PET-OMAD-S (machine-learned potential) gives MgAg2SnS4 [I-42m] a heat of formation of -0.5 eV atom⁻¹.
DFT (PBEsol) predicts that Zn3Pb4Se7 [R3m] (P = 2 GPa) has a lattice parameter a of 3.987 angstrom, a lattice constant c of 70.28 angstrom, a density ρ of 8.125 g/cm^3, an average nearest-neighbor distance ⟨dNN⟩ of 2.799 angstrom, a distance from lead to the closest atom in its first coordination shell of 2.965 angstrom and a maximum first-shell bond length around lead of 3.004 angstrom.
r²SCAN0 predicts that GaIn2Se2S [P3m1] has a calculated VBM–CBM gap of 2.2 eV.
r²SCAN+SOC predicts that Al5Ag3 [Pmmm] has a volume of 17 Å3/atom.
DFT (LDA) gives Zn3Sb2 [P-3m1] a volume of 21 Å3/atom.
DFT (PBEsol) gives Ni4TaZr2Si4 [Imm2] a heat of formation of -0.9 eV atom⁻¹.
DFT (LDA) gives MnP-type MoAs (+6.75% shear deformation between [001] and [010]) an average DOS within approximately ±0.2 eV of the Fermi level of 0.601 states/eV per atom.
hybrid DFT (HSE06) gives SnAgNi2 [Ama2] (P = 2 GPa) a volume of 14 Å3/atom.
DFT (PBEsol) predicts that AlCu4Pt2 [C2/m] has an average DOS within approximately ±0.2 eV of the Fermi level of 0.346 states/eV per atom.
r²SCAN+D3(BJ) predicts that C18H14O2S2 [P-1] (P = 1 GPa) has a frequency of the lowest Γ-point optical mode (negative values denote imaginary frequencies) of 59.83 cm^-1.
DFT (PBEsol) predicts that Al2CoMn [P4/mmm] (cell parameters taken from MnCoZn2) has an orbital magnetic moment μL of the most magnetic species of 0.024 Bohr magnetons.
DFT (LDA) gives SnPd3 [Fm-3m] (cell parameters taken from Li3Sn) an average DOS within approximately ±0.2 eV of the Fermi level of 0.469 states/eV per atom, an average Fermi velocity of 7.570 10⁵ m/s, a c11 of 123.6 GPa, a c12 of 138.9 GPa and a c44 of 66.26 GPa.
SevenNet-0 (machine-learned potential) gives RhNiTi4 [P4/mmm] a Voigt–Reuss–Hill shear modulus of 38.23 GPa, a Young's modulus E in the Hill approximation of 106.8 GPa, a c11 of 211.0 GPa, a c12 of 147.0 GPa, a c13 of 151.6 GPa and a c33 of 233.4 GPa.
hybrid DFT (HSE06) gives CrAgRb2I6 [P-3m1] (AFM, alternating (0001) planes) a net magnetization of 0.0 μB per atom.
rev-vdW-DF2 gives SeOI2 [P21/m] (on the lattice of SOI2) an average nearest-neighbor distance ⟨dNN⟩ of 2.233 angstrom and an average distance from the Se site to its first coordination shell of 1.648 angstrom.
rev-vdW-DF2 gives Sn3S2Se4 [P-3m1] (P-3m1-ordered, unlike-pair fraction 33%) a volume of 25 Å3/atom.
DFT (r2SCAN) gives 1T-PdSe2 a calculated VBM–CBM gap of 0.0 eV. Experimentally, PdSe2 (orthorhombic, Pbca) has a band gap of 0.4 eV (polycrystal, thermal gap, p-type).
MACE-MPA-0 (machine-learned potential) gives AlCr2C [R3m] a Voigt–Reuss–Hill shear modulus of 100.2 GPa, a Young's modulus E in the Hill approximation of 252.1 GPa, a c11 of 315.5 GPa, a c12 of 101.8 GPa, a c13 of 108.9 GPa and a c33 of 290.7 GPa. In the lab, AlCr2C (211 MAX phase, P63/mmc) shows a shear modulus of 116 GPa. In the lab, AlCr2C (phase not stated) shows a Young's modulus of 288 GPa (polycrystal, 298 K, hot-pressed, dense, possible trace Cr7C3).
SevenNet-0 (machine-learned potential) predicts that Bi2Sr5OTe [P4/mmm] has a frequency of the lowest Γ-point optical mode (negative values denote imaginary frequencies) of -41.26 cm^-1.
MACE-MPA-0 (machine-learned potential) predicts that Pt2PdFe2Mn [P4mm] (remark: not the ground state) has a c44 of 103.9 GPa, a Poisson's ratio (Hill) of 0.323, a longitudinal acoustic velocity (polycrystalline average) of 4.649 km/s, a transverse elastic wave velocity in the polycrystal of 2.376 km/s and a Debye temperature from elastic constants of 326.2 K.
DFT (r2SCAN) gives Zr2Ta5 [I4/mmm] (on the lattice of Ti2Ta5) an average DOS within approximately ±0.2 eV of the Fermi level of 1.296 states/eV per atom.
DFT (PBEsol) predicts that Ni4Zr3Ge4 [Immm] (under biaxial strain of -2.4% in the (001) plane) has an average DOS within approximately ±0.4 eV of the Fermi level of 0.445 states/eV per atom, an energy relative to the unstrained structure of 19.70 meV per atom and a ⟨σ∥⟩ (tension positive) of -8.973 GPa.
DFT (PBEsol) gives Ti2CoSe4 [C2/m] an average distance from the Se site to its first coordination shell of 2.501 angstrom.
evGW@r²SCAN predicts that cubic BiAgCs2Cl6 (under biaxial strain of -2.25% in the (001) plane) has a calculated VBM–CBM gap of 3.8 eV. In experiments on unstrained BiAgCs2Cl6 (cubic double perovskite, Fm-3m), the band gap is 2.77 eV (powder, optical absorption).